Simulation summary

A sheet of InSe (indium monoselenide) was studied in PET-MAD-S 1.6 (machine-learned potential), where its lowest zone-center optical phonon frequency (negative if imaginary) equals 33.60 cm⁻¹.

FePd (iron palladium) [P63/mmc, no. 194] ((0001) plane strained biaxially by +2%) was studied in PBE, where its density of states within about 0.2 eV of the Fermi energy equals 0.847 states/eV per atom, its mean Fermi speed equals 3.466 10⁵ m/s, its spin polarisation in the vicinity of the Fermi level equals -65.83 % and its largest atomic spin magnetic moment equals 3.013 Bohr magnetons. Measurements on unstrained FePd (CuAuI type, P4/mmm) find an ordered moment of 2.85 μB (for Fe).

Within vdW-DF-cx, SnGe [Pm, no. 6] is found to have an average volume per atom of 29.6 Å³ per atom.

Within LDA, MoSTe [R3m] (+3% biaxial strain in the (0001) plane) is found to have a lowest zone-center optical phonon frequency (negative if imaginary) of 162.9 cm⁻¹.

Ga3AlAs4 [P3m1, no. 156] was studied in r2SCAN, where its average volume per atom equals 22.9 Å³ per atom.

Within PBEsol, Pb2FeNbO6 [P4/mmm, no. 123] (+4.5% shear, axes [001] and [100]) is found to have a density of states within about 0.2 eV of the Fermi energy of 0.319 states/eV per atom, a spin polarisation in the vicinity of the Fermi level of -48.73 %, a largest atomic spin magnetic moment of 2.923 Bohr magnetons, an E(ε) − E(0) of 6.228 meV/atom and a τ_shear of 3.581 GPa. As measured, unstrained PbFe0.5Nb0.5O3 (alloy, rhombohedral perovskite, R3) has an ordered moment of 2.55 μB (polycrystal, for Fe, 4.2 K, neutron diffraction).

Within PBE, CuSiSb2 [P4/mmm, no. 123] (under an applied pressure of 2 GPa) is found to have an average volume per atom of 20.3 Å³ per atom.

Within r2SCAN+D3(BJ), NaYZr2O6 [Amm2] is found to have an average volume per atom of 13.8 Å³ per atom.

Tm2Os2FeSi10 [P4/mbm, no. 127] was studied in PBE, where its average volume per atom equals 15.6 Å³ per atom.

FePt2Ni [Cmmm, no. 65] was studied in r2SCAN, where its magnetic moment equals 0.00 μB/atom.

sulvanite-type copper tantalum selenide [P-43m, no. 215] ([111] axis strained uniaxially by -0.5%) was studied in PBE (remark: doubtful), where its mean strain normal to the load axis equals 0.261 %.

CuCo [P3m1] was studied in LDA (remark: doubtful: it includes the strain energy of another functional's geometry), where its ΔEf equals 0.10 eV per atom.

GaAlCO [P3m1, no. 156] was studied in PBEsol, where its ΔEf equals -0.85 eV per atom.

Within GFN1-xTB (tight binding), 39R-silicon carbide [R3m, no. 160] ((0001) plane strained biaxially by +4.5%) is found to have a mh* (harmonic average over directions) of 0.774 m0. Measurements on unstrained SiC (6H, P63mc) find a hole mass of 1 m_e (single overall value).

Within PBEsol, Pb6S5Se [P-6m2] is found to have a mh* (harmonic average over directions) of 0.259 m0.

Al2Au [Fm-3m, no. 225] (using the Al2Cu cell parameters) was studied in PET-OMat-S (machine-learned potential), where its speed of sound (longitudinal, polycrystalline) equals 4.785 km/s, its speed of sound (shear waves, polycrystal) equals 1.205 km/s and its Debye temperature derived from elastic moduli equals 162.4 K. Measurements on unstrained Al2Au (CaF2 type, Fm-3m) find a Debye temperature of 297 K (calorimetric, from 1.4-4.2 K heat capacity, low-temperature calorimetry).

Within SevenNet-l3i5 (machine-learned potential), ScY3O6 [R3] is found to have a ΔEf of -3.50 eV per atom.

Within PBE, IrPdSi2 [Pmc21, no. 26] (using the IrNiSi2 cell parameters) is found to have an average nearest-neighbor distance ⟨dNN⟩ of 2.378 Å and an average nearest-neighbor distance at the 10-coordinate Pd site of 2.598 Å.

Within PBE, AlTaO4 (aluminium tantalate) [P-4m2, no. 115] (remark: doubtful: it includes the strain energy of another functional's geometry) is found to have a ΔEf of -2.75 eV per atom.

CeRu2Si2 [I4/mmm, no. 139] ((001) plane strained biaxially by -0.5%) was studied in SevenNet-0 (machine-learned potential), where its E(ε) − E(0) equals 0.671 meV/atom and its average in-plane stress (tensile positive) equals -1.264 GPa.

Within r2SCAN, Fe3CoZr2O8 [C2/c, no. 15] is found to have a magnetic moment of 0.07 μB/atom.

In3P2As [P3m1, no. 156] ((0001) plane strained biaxially by +0.75%) was studied in LDA (remark: without LO-TO splitting), where its ω_max(Γ) equals 325 cm⁻¹.

Ni (nickel) ((001) plane strained biaxially by -0.75%) was studied in PBEsol, where its density of states within about 0.2 eV of the Fermi energy equals 1.688 states/eV per atom, its mean Fermi speed equals 2.836 10⁵ m/s, its spin polarisation in the vicinity of the Fermi level equals -79.48 % and its largest atomic spin magnetic moment equals 0.716 Bohr magnetons. When unstrained Ni (fcc, Fm-3m) is measured, the ordered moment is 0.6 μB (for Ni, 0 K, neutron diffraction).

Ag2CuSn [P3m1, no. 156] (under an applied pressure of 10 GPa) was studied in PBE, where its average volume per atom equals 16.9 Å³ per atom.

Within GW (G0W0 from PBE), GeSiO4 [Cmmm, no. 65] ([001] axis strained uniaxially by +2%) is found to have a calculated minimum vertical band gap of 5.114 eV.

BiScSeTe2 [R3m, no. 160] was studied in MS2 (remark: doubtful: it includes the strain energy of another functional's geometry), where its ΔEf equals -0.85 eV per atom.

Li4Nb3Mn3Te2O16 [Cm, no. 8] ([010] axis strained uniaxially by -1.2%) was studied in PBE (remark: not the ground state), where its calculated energy band gap equals 0.00 eV.

A sheet of Cd2SSe was studied in PET-MAD-S 1.6 (machine-learned potential), where its mean 2D Young's modulus equals 65.82 N/m.

HfTiWSi6 [P2, no. 3] was studied in LDA (remark: doubtful: it includes the strain energy of another functional's geometry), where its ΔEf equals -0.54 eV per atom.

Within LDA, 1T-tantalum diselenide ((0001) plane strained biaxially by -3%) is found to have an average volume per atom of 19.5 Å³ per atom. Experiment gives unstrained TaSe2 (P63/mmc) a volume of 21.67 Å³/atom (diffraction).

anti-Ruddlesden–Popper Ca4As2O [I4/mmm] was studied in r2SCAN+rVV10, where its average volume per atom equals 22.4 Å³ per atom.

Pb2SnTi3O9 [P-3m1, no. 164] was studied in PBE (remark: doubtful), where its average electron effective mass equals 0.65 m0.